Computed values

r2SCAN+rVV10 gives CsPt4Sb2 (I4/mmm) a volume of 28.0 Å^3/atom.

r2SCAN+rVV10 gives the rubidium bismuth cobalt oxide RbBiCo$_{2}$O$_{6}$ (C2/m, monoclinic) a volume of 15.4 Å^3/atom.

r²SCAN gives the Lu-Pd-Al compound LuPd$_{2}$Al (Cmcm, orthorhombic) a volume of 17.5 Å^3/atom.

r2SCAN+rVV10 gives the platinum rhodium telluride PtRhTe$_{2}$ (R3m, rhombohedral) a volume of 22.5 Å^3/atom.

GGA-PBE gives the sodium chromium arsenide NaCrAs (P4/nmm, tetragonal) a volume of 19.1 Å^3/atom.

r2SCAN+rVV10 predicts that AgAu2SI (P21) has a volume of 25.4 Å^3/atom.

r2SCAN+rVV10 predicts that CsBr$_{2}$F (P4/mmm, tetragonal) has a volume of 32.1 Å^3/atom.

r²SCAN gives the Sc-Zr-Co compound ScZr$_{3}$Co$_{2}$ (Cmme, orthorhombic) a volume of 18.6 Å^3/atom.

r²SCAN gives CsSb$_{2}$Se$_{4}$ (P-1, triclinic) a volume of 33.0 Å^3/atom.

r2SCAN+U predicts that manganese(III) oxyhydroxide (P1, triclinic) has a volume of 8.5 Å^3/atom. Measurements on MnO(OH) (Pnma) find a volume of 8.72 Å³/atom (diffraction).

r²SCAN predicts that the scandium titanium boride ScTiB$_{4}$ (P6/mmm, hexagonal) has a volume of 9.2 Å^3/atom.

r²SCAN predicts that the cobalt ruthenium phosphide CoRuP (F-43m, cubic) has a volume of 12.7 Å^3/atom.

r²SCAN gives the zirconium lead boride Zr$_{2}$PbB$_{2}$ (P-6m2, hexagonal) a volume of 15.6 Å^3/atom.

r²SCAN predicts that the zinc beryllium chromium nitride ZnBe$_{2}$CrN$_{4}$ (Pc, monoclinic) has a volume of 9.1 Å^3/atom.

GGA-PBE predicts that chalcopyrite MgSiP2 (I-42d) has a volume of 21.2 Å^3/atom. In experiments on MgSiP2 (I-42d), the volume is 20.65 Å³/atom (diffraction).

r²SCAN gives silver chromium diselenide (R3m, rhombohedral) a volume of 21.2 Å^3/atom. As measured, AgCrSe2 (R3m) has a volume of 20.66 Å³/atom (4 K, diffraction).

r²SCAN gives the lithium copper oxide Li$_{3}$Cu$_{2}$O$_{4}$ (C2/m, monoclinic) a volume of 9.6 Å^3/atom. In the lab, it shows a volume of 9.74 Å³/atom (diffraction).

GGA-PBE gives BaFe2P2 (I4/mmm) a volume of 17.9 Å^3/atom. Experimentally, it has a volume of 18.35 Å³/atom (diffraction).

HSE predicts that Sr3GaN3 (P63/m) has a volume of 19.1 Å^3/atom. When it is measured, the volume is 19.25 Å³/atom (235 K, diffraction).

r2SCAN+rVV10 predicts that Cs$_{3}$SbS$_{2}$F$_{4}$ (Pc, monoclinic) has a volume of 26.3 Å^3/atom.

r²SCAN gives β-barium tetraborate a volume of 8.9 Å^3/atom.

r2SCAN+rVV10 predicts that Li4Cr2ReO7 (P1) has a volume of 8.6 Å^3/atom.

r2SCAN+U+rVV10 predicts that the lithium chromium oxide Li$_{13}$Cr$_{5}$O$_{18}$ (Fddd, orthorhombic) has a volume of 8.1 Å^3/atom.

r2SCAN+rVV10 predicts that the uranium molybdenum antimonide U$_{3}$MoSb$_{5}$ (P6$_{3}$/mcm, hexagonal) has a volume of 25.1 Å^3/atom.

r2SCAN+U predicts that LiVTcO4 (Cm) has a volume of 10.5 Å^3/atom.

r²SCAN gives Zr$_{3}$HfCN$_{3}$ (Pm-3m, cubic) a volume of 12.2 Å^3/atom.

r2SCAN+rVV10 predicts that copper chromium diselenide (R3m, rhombohedral) has a volume of 18.8 Å^3/atom. Experimentally, it has a volume of 18.89 Å³/atom (diffraction).

r2SCAN+rVV10 predicts that the barium copper zinc selenide BaCu$_{2}$ZnSe$_{3}$ (P4$_{2}$/mmc, tetragonal) has a volume of 22.9 Å^3/atom.

r2SCAN+rVV10 predicts that CsBrF$_{2}$ (R-3m, rhombohedral) has a volume of 22.6 Å^3/atom.

r²SCAN predicts that the sodium osmium oxide Na$_{3}$OsO$_{4}$ (Cmmm, orthorhombic) has a volume of 11.5 Å^3/atom.

GGA-PBE gives B2 HfCo (Pm-3m) a volume of 15.9 Å^3/atom. In the lab, it shows a volume of 15.84 Å³/atom (diffraction).

r²SCAN gives cesium hexafluorobismuthate (Fm-3m, cubic) a volume of 31.1 Å^3/atom. In the lab, CsBiF6 (R-3) shows a volume of 18.78 Å³/atom (diffraction).